DFT results

Within r2SCAN, LaAg2 (space group I4/mmm) (remark: without LO-TO splitting) is found to have a highest optical phonon frequency at Γ of 132 1/cm.

Within PET-OMat-S (machine-learned potential), orthorhombic ordered BaAu<sub>2</sub>Al<sub>0.5</sub>Ga<sub>0.5</sub>Ge (space group C222) is found to have a bulk modulus B of 56 GPa.

rhombohedral ordered In<sub>0.75</sub>Ga<sub>0.25</sub>As (space group R3m) was studied in r2SCAN, where its crystallographic density D<sub>x</sub> equals 5.473 g/cm3, its nearest-neighbor distance averaged over all atoms equals 2.570 Å, its a-axis length equals 4.243 Å, its unit-cell edge length c equals 41.67 Å and its As-site bond length averaged over the 4 nearest neighbours equals 2.601 Å.

tetragonal CaGe<sub>2</sub>MgP<sub>4</sub> (space group I-4) was studied in r2SCAN+SOC, where its effective mass of electrons equals 0.27 m₀.

Within PBEsol, monoclinic ordered CsSnBr<sub>0.25</sub>Cl<sub>2.75</sub> (space group Pm) (remark: doubtful) is found to have a hole eff. mass (directional harmonic avg.) of 3.067 m₀.

Ga3AlNAs3 (space group Pmm2) was studied in MACE-MPA-0 (machine-learned potential) (remark: without LO-TO splitting), where its highest optical phonon frequency at Γ equals 423 1/cm.

Within LDA, orthorhombic Ru-Al compound RuAl<sub>2</sub> (space group Pnma) is found to have a computed VBM–CBM gap of 0.00 eV. Measurements on RuAl2 (Fddd) find a band gap of 0.3 eV (polycrystal, 95% dense, Arrhenius fit of resistivity above 500 K).

Within PBEsol, tetragonal ZnAl<sub>2</sub>SnAs<sub>4</sub> (zinc aluminum tin arsenide) (space group I-42m) (remark: without LO-TO splitting) is found to have a highest optical phonon frequency at Γ of 355 1/cm.

Within HSE06, CuAu-type CuInS<sub>2</sub> (+1% biaxial strain in the (001) plane) is found to have an atomic volume of 21.7 Å^3/atom. In the lab, unstrained CuInS2 (I-42d) shows a volume of 21.22 Å³/atom (diffraction).

hexagonal B<sub>2</sub>InSSc<sub>4</sub> (space group P-6m2) was studied in r2SCAN, where its atomic volume equals 18.2 Å^3/atom.

Within PBEsol, Nb2GaC MAX phase (space group P63/mmc) (+2.4% biaxial strain in the (10-10) plane) (remark: without LO-TO splitting) is found to have a highest optical phonon frequency at Γ of 662 1/cm.

orthorhombic Ta-Nb-Pd-Al compound Ta<sub>2</sub>NbPd<sub>6</sub>Al<sub>3</sub> (space group Cmmm) was studied in r2SCAN, where its density of states within about 0.4 eV of the Fermi energy equals 0.573 states/eV per atom, its maximum zone-centre phonon frequency ω<sub>max</sub> of the modelled cell equals 330.5 1/cm and its NbPd<sub>2</sub>Al–TaPd<sub>2</sub>Al mixing energy (P4/mmm endmembers as reference) equals -0.889 meV/atom.

tetragonal Re-Fe-Ni compound ReFe<sub>2</sub>Ni (space group P4/mmm) (at 2.5 GPa) was studied in MACE-MPA-0 (machine-learned potential) (remark: doubtful: it relaxed to a cell whose proportions differ from the given one's by over 8%), where its lowest optical-branch frequency at the BZ center (negative for an imaginary mode) equals 112.4 1/cm.

monoclinic ordered Hg<sub>0.2</sub>Zn<sub>0.8</sub>Se<sub>0.2</sub>Te<sub>0.8</sub> (space group Cm) (-0.75% biaxial strain in the (001) plane) was studied in PET-OMAD-S (machine-learned potential), where its atomic volume equals 27.8 Å^3/atom.

Within r2SCAN+D3(BJ), FrNa2AsTe4 (space group I-42m) (remark: doubtful) is found to have an average high-frequency dielectric constant of 5.457 and a direction-averaged n(0) of 2.336.

Within SevenNet-l3i5 (machine-learned potential), orthorhombic AlOPZn (space group Pca2<sub>1</sub>) is found to have a lowest optical-branch frequency at the BZ center (negative for an imaginary mode) of 79.89 1/cm.